Computed values

m-GaTe | r²SCAN+D3(BJ) | unit cell dimension a: 17.62 Å | b: 4.085 Å | cell parameter along the c axis: 10.55 Å | ρ: 5.372 g/cm3 | mean nearest-neighbour distance: 2.539 Å | conventional-cell β: 105.4 degrees; vs measured: a = 17.404, b = 4.077, c = 10.456 Å (on the paper's own axes), density = 5.44 g/cm³ (monoclinic)
WMo3SSe7 in P3m1, under 6 GPa | r²SCAN+D3(BJ) | unit cell dimension a: 3.227 Å | cell parameter along the c axis: 24.47 Å | ρ: 7.951 g/cm3 | mean nearest-neighbour distance: 2.484 Å | minimum first-shell coordination distance d_min of S: 2.397 Å | longest S–neighbour distance in the first coordination sphere: 2.397 Å
ScIn2AlN4 in P2/m | DFT (PBEsol) | unit cell dimension a: 5.461 Å | b: 3.169 Å | cell parameter along the c axis: 5.473 Å | ρ: 6.649 g/cm3 | mean nearest-neighbour distance: 2.183 Å | conventional-cell β: 109.4 degrees
Nb11Os in Immm, under 12 GPa | r2SCAN meta-GGA | unit cell dimension a: 4.549 Å | b: 6.438 Å | cell parameter along the c axis: 13.60 Å | ρ: 10.11 g/cm3 | mean nearest-neighbour distance: 2.755 Å | minimum first-shell coordination distance d_min of Os: 2.743 Å
KLaSTe in R3m | r2SCAN meta-GGA | unit cell dimension a: 4.483 Å | cell parameter along the c axis: 23.36 Å | ρ: 4.139 g/cm3 | mean nearest-neighbour distance: 3.118 Å | mean bond length at the Te site for 6-fold coordination: 3.350 Å
In4Pb in C2/m | r2SCAN meta-GGA | unit cell dimension a: 5.644 Å | b: 3.513 Å | cell parameter along the c axis: 13.84 Å | ρ: 8.065 g/cm3 | mean nearest-neighbour distance: 3.262 Å | mean bond length at the Pb site for 12-fold coordination: 3.454 Å
TeO2 in C2, ε_biax = +3% in the (100) plane | r2SCAN meta-GGA (remark: doubtful: two programs disagree under PBEsol) | unit cell dimension a: 7.460 Å | minimum first-shell coordination distance d_min of Te: 1.849 Å
Ta2Pb in I4/mmm | r2SCAN meta-GGA | unit cell dimension a: 3.578 Å | cell parameter along the c axis: 9.264 Å | ρ: 15.94 g/cm3 | mean nearest-neighbour distance: 2.911 Å | minimum first-shell coordination distance d_min of Pb: 2.993 Å | longest Pb–neighbour distance in the first coordination sphere: 3.014 Å
PbSi3CGe3 in Pmm2 | r2SCAN meta-GGA | unit cell dimension a: 3.889 Å | b: 7.623 Å | cell parameter along the c axis: 5.486 Å | ρ: 5.323 g/cm3 | mean nearest-neighbour distance: 2.185 Å | minimum first-shell coordination distance d_min of C: 1.899 Å
TiRu2RhAl2 in Cmmm, +2.4% uniaxial deformation along [010] | r2SCAN meta-GGA | unit cell dimension a: 4.238 Å | b: 12.90 Å | cell parameter along the c axis: 3.026 Å | ρ: 8.164 g/cm3 | mean nearest-neighbour distance: 2.604 Å | minimum first-shell coordination distance d_min of Ru: 2.604 Å
VW2 in I4/mmm | r2SCAN meta-GGA | unit cell dimension a: 3.106 Å | cell parameter along the c axis: 9.286 Å | ρ: 15.52 g/cm3 | mean nearest-neighbour distance: 2.676 Å
Hf2MoC3 in C2/m | r2SCAN meta-GGA | unit cell dimension a: 5.561 Å | b: 3.212 Å | cell parameter along the c axis: 7.839 Å | ρ: 11.60 g/cm3 | mean nearest-neighbour distance: 2.256 Å | mean bond length at the Mo site for 6-fold coordination: 2.223 Å